## Mg₂GeO₂Se₂ (Cm, No. 8)
MACE-MPA-0 (machine-learned potential) results
remark: without LO-TO splitting
highest phonon wavenumber at q = 0 (without LO–TO splitting): 695 cm-1

## yttrium tantalum oxide YTaO₄ (Cmmm, No. 65)
MACE-MPA-0 (machine-learned potential) results
remark: without LO-TO splitting
highest phonon wavenumber at q = 0 (without LO–TO splitting): 771 cm-1
lab value: YTaO4 (M fergusonite (monoclinic)): highest zone-centre phonon 825 cm⁻¹ (Raman-active modes only, Raman spectroscopy)

## zinc-blende GaSb (F-43m), on the lattice of GaBi
PET-OMat-S (machine-learned potential) results
remark: without LO-TO splitting
highest phonon wavenumber at q = 0 (without LO–TO splitting): 178 cm-1
lab value: GaSb (F-43m): highest zone-centre phonon 226 cm⁻¹ (by Raman scattering, on a bulk sample)

## niobium nitride NbN (I4₁md, No. 109), ε_biax = -0.75% in the (001) plane
PET-OMAD-S (machine-learned potential) results
remark: without LO-TO splitting
highest phonon wavenumber at q = 0 (without LO–TO splitting): 534 cm-1

## platinum palladium silicide PtPdSi₂ (P2₁/m, No. 11)
PET-OMat-S (machine-learned potential) results
remark: without LO-TO splitting
highest phonon wavenumber at q = 0 (without LO–TO splitting): 387 cm-1

## scandium yttrium nitride Sc₄Y₃N₇ (C2/m, No. 12)
GGA-PBEsol results
remark: without LO-TO splitting
highest phonon wavenumber at q = 0 (without LO–TO splitting): 609 cm-1

## delafossite CuInO₂, ε_biax = -3% in the (0001) plane
PET-OMat-S (machine-learned potential) results
remark: without LO-TO splitting
highest phonon wavenumber at q = 0 (without LO–TO splitting): 636 cm-1
lab value: unstrained CuInO2 (3-layer polytype, R-3m): highest zone-centre phonon 678 cm⁻¹ (powder, Raman)

## Ru-Ni compound RuNi (P4/mmm, No. 123), shear strain of +4.5% between the [001] and [100] directions
PET-OMAD-S (machine-learned potential) results
remark: without LO-TO splitting
highest phonon wavenumber at q = 0 (without LO–TO splitting): 267 cm-1

## Hf3MoN2 (Cc)
PET-OMat-S (machine-learned potential) results
remark: without LO-TO splitting
highest phonon wavenumber at q = 0 (without LO–TO splitting): 570 cm-1

## CuAu-ordered AlInAs₂, under uniaxial strain of +1.6% in the [110] direction
PET-OMAD-S (machine-learned potential) results
remark: without LO-TO splitting
highest phonon wavenumber at q = 0 (without LO–TO splitting): 336 cm-1

## scandium indium nitride Sc₃InN₄ (P4/mmm, No. 123), under uniaxial strain of +2% in the [100] direction, other dimensions fixed
PET-MAD-S 1.6 (machine-learned potential) results
remark: without LO-TO splitting
highest phonon wavenumber at q = 0 (without LO–TO splitting): 623 cm-1

## Mg-Li compound MgLi₃ (P6₃/mmc, No. 194)
GGA-PBE results
remark: without LO-TO splitting
highest phonon wavenumber at q = 0 (without LO–TO splitting): 319 cm-1

## cubic Laves phase MgCu₂, at p = 15 GPa
RPBE results
remark: without LO-TO splitting
highest phonon wavenumber at q = 0 (without LO–TO splitting): 389 cm-1

## Mg2MnVO6 (P4/mmm)
PET-OMat-S (machine-learned potential) results
remark: without LO-TO splitting
highest phonon wavenumber at q = 0 (without LO–TO splitting): 755 cm-1

## In-Sn compound In₂Sn (Fm-3m, No. 225)
optB86b-vdW results
remark: without LO-TO splitting
highest phonon wavenumber at q = 0 (without LO–TO splitting): 103 cm-1

## Sb₂Te₃ (R-3m, No. 166), at p = 3 GPa
CHGNet 0.3.0+D3(BJ) (machine-learned potential) results
remark: without LO-TO splitting
highest phonon wavenumber at q = 0 (without LO–TO splitting): 153 cm-1
lab value: Sb2Te3 (rhombohedral, R-3m) at ambient pressure: highest zone-centre phonon 165 cm⁻¹ (Raman spectroscopy)

## Sr2N (R-3m), +0.8% uniaxial strain along [0001]
PET-OMAD-S (machine-learned potential) results
remark: without LO-TO splitting
highest phonon wavenumber at q = 0 (without LO–TO splitting): 350 cm-1

## mercury zinc sulfide HgZnS₂ (P3m1, No. 156)
PET-OMAD-S+D3(BJ) (machine-learned potential) results
remark: without LO-TO splitting
highest phonon wavenumber at q = 0 (without LO–TO splitting): 340 cm-1

## rock-salt CsF (Fm-3m)
r²SCAN results
remark: without LO-TO splitting
highest phonon wavenumber at q = 0 (without LO–TO splitting): 124 cm-1
lab value: CsF (Fm-3m): highest zone-centre phonon 127 cm⁻¹ (film, far-infrared transmission)

## lutetium scandium tantalum oxide LuScTa₂O₈ (I-4, No. 82)
MACE-MPA-0 (machine-learned potential) results
remark: without LO-TO splitting
highest phonon wavenumber at q = 0 (without LO–TO splitting): 783 cm-1

## zinc bismuth sulfide Zn₄Bi₂S (P4/mmm, No. 123)
MACE-MPA-0 (machine-learned potential) results
remark: without LO-TO splitting
highest phonon wavenumber at q = 0 (without LO–TO splitting): 188 cm-1

## lutetium tantalum oxide LuTaO₄ (Cmmm, No. 65)
MACE-MPA-0 (machine-learned potential) results
remark: without LO-TO splitting
highest phonon wavenumber at q = 0 (without LO–TO splitting): 787 cm-1

## Sn₂GeSi (C222, No. 21)
PET-MAD-S 1.6 (machine-learned potential) results
remark: without LO-TO splitting
highest phonon wavenumber at q = 0 (without LO–TO splitting): 233 cm-1

## Zn2SnSiO6 (R3)
SevenNet-l3i5 (machine-learned potential) results
remark: without LO-TO splitting
highest phonon wavenumber at q = 0 (without LO–TO splitting): 671 cm-1

## calcium lead platinum oxide CaPbPt₃O₈ (R3m, No. 160)
SevenNet-0 (machine-learned potential) results
remark: without LO-TO splitting
highest phonon wavenumber at q = 0 (without LO–TO splitting): 549 cm-1

## tungsten molybdenum sulfide WMoS₄, two-dimensional crystal, under an in-plane biaxial strain of +1%
GFN1-xTB (tight binding) results
remark: without LO-TO splitting
highest phonon wavenumber at q = 0 (without LO–TO splitting): 427 cm-1

## InGa2As3 (Imm2), +0.5% biaxial strain in the (010) plane
MACE-MPA-0 (machine-learned potential) results
remark: without LO-TO splitting
highest phonon wavenumber at q = 0 (without LO–TO splitting): 242 cm-1

## hcp Cu (P63/mmc), +2.4% biaxial strain in the (11-20) plane
GGA-PBEsol results
remark: without LO-TO splitting
highest phonon wavenumber at q = 0 (without LO–TO splitting): 233 cm-1

## SnGe₈Si (Cm, No. 8)
GFN1-xTB (tight binding) results
remark: without LO-TO splitting
highest phonon wavenumber at q = 0 (without LO–TO splitting): 320 cm-1

## Zn5Sb (R32)
PET-OMAD-S (machine-learned potential) results
remark: without LO-TO splitting
highest phonon wavenumber at q = 0 (without LO–TO splitting): 210 cm-1

## LaB2 (I4/mmm), on the lattice of LaC2
r²SCAN results
remark: without LO-TO splitting
highest phonon wavenumber at q = 0 (without LO–TO splitting): 1163 cm-1

## titanium tin sulfide TiSnS₄, two-dimensional crystal, under an in-plane biaxial strain of +3%
MACE-MPA-0 (machine-learned potential) results
remark: without LO-TO splitting
highest phonon wavenumber at q = 0 (without LO–TO splitting): 282 cm-1